First-principles data

Compound, Symmetry, System, Functional, Result, experiment
monoclinic CdCu2GeTeS3, No. 8, -, r²SCAN, magnetic moment 0.00 Bohr magnetons per atom, -
In3GaO6, Ia-3, -, r2SCAN+rVV10, enthalpy of formation -1.93 eV/atom, -
monoclinic Re2Ag6O8TeSe, No. 4, -, HSE06, theoretical Eg (direct) 1.94 eV; theoretical band gap in the presence of spin-orbit coupling 1.93 eV, -
monoclinic ReBr4 (rhenium tetrabromide), No. 12, -, HSE06, theoretical energy band gap 1.67 eV, -
monoclinic GeAs (germanium arsenide), No. 15, -, r²SCAN, V/N 26.8 Å³/atom, -
Ruddlesden-Popper HfSr2O4, -, (001) slab, r²SCAN, ionization potential (IP) 4.52 eV, -
monoclinic InCd4AgTe2Se4, No. 5, -, r2SCAN+rVV10, shear modulus μ 14 GPa; Young's modulus E 38 GPa, -
trigonal TaAgTeO6, No. 149, -, "the study of doping limits (r2SCAN, against HSE06's band edges)", "p-type pinning energy relative to the VBM 1.52 eV; upper limit of the Fermi level under n-type doping, measured down from the CBM 0.67 eV; lower of the two doping limits, each measured into the gap from its band edge 0.67 eV", -
Co2ZnSb, P-3m1, -, r²SCAN, magnetic moment 0.00 Bohr magnetons per atom, -
hexagonal Sc6GeS5, No. 182, -, GGA-PBEsol, bulk modulus 103 GPa, -
orthorhombic Cs2SnO3 (cesium stannate), No. 36, -, HSE06, theoretical Eg (direct) 3.87 eV; ρ 4.68 g/cm³, -
cubic CdTe (cadmium telluride), No. 220, -, DD-RSH-CAM with spin-orbit coupling, theoretical energy band gap 1.25 eV, "CdTe (zinc blende, F-43m): band gap = 1.5 eV"
Bi3Ga5O12, Ia-3d, -, "r2SCAN+rVV10, with faces that a learned potential relaxed and DFT didn't", energy of formation of a 5 nm nanocrystal based on surface slabs optimised with an ML potential instead of DFT -1.731 eV/atom, -
monoclinic ScCsC6Te2, No. 11, -, r2SCAN+rVV10, area-weighted mean surface energy from the Wulff construction 0.36 J m-2; proportion of the equilibrium particle surface occupied by the dominant facet type 80 %; flatness of the equilibrium crystal habit 8.05; elongation of the equilibrium crystal shape 1.03; Wadell sphericity of the Wulff polyhedron 0.49, -
monoclinic LaAsO3, No. 11, -, r2SCAN+rVV10, V/N 14.0 Å³/atom, -
orthorhombic MoO3 (molybdenum(VI) oxide), No. 60, -, HSEsol, theoretical Eg (direct) 2.64 eV; ρ 4.44 g/cm³, "MoO3 (molybdite, Pnma): density = 4.71 g/cm³ (299 K, X-ray density); MoO3 (orthorhombic alpha-MoO3, Pnma): smallest direct gap = 3.2 eV (nanostructure, diffuse reflectance spectroscopy)"
tetragonal La5NaS8, No. 82, -, r2SCAN+rVV10, shear modulus μ 37 GPa; Young's modulus E 95 GPa, -
RhAl2, I4/mmm, (110) surface, r²SCAN, electron work function 4.63 eV, -
Mn3N, Pmma, (001) surface, r²SCAN, surface energy σ 1.01 J m-2, -
orthorhombic GaCu3, No. 59, -, r²SCAN, enthalpy of formation -0.10 eV/atom, -
orthorhombic Be2PN3, No. 36, -, r²SCAN, bulk modulus 231 GPa, -
rhombohedral Al8Sc7NaRb2F48, No. 166, -, r²SCAN, enthalpy of formation -3.95 eV/atom, -
cubic WKO3, No. 221, (100) slab, r2SCAN+rVV10, surface energy σ 1.33 J m-2, -
BiHgO2Cl, C2/c, -, r2SCAN+D4, ρ 8.09 g/cm³; energy above the lowest-energy combination of other phases 40 meV per atom, -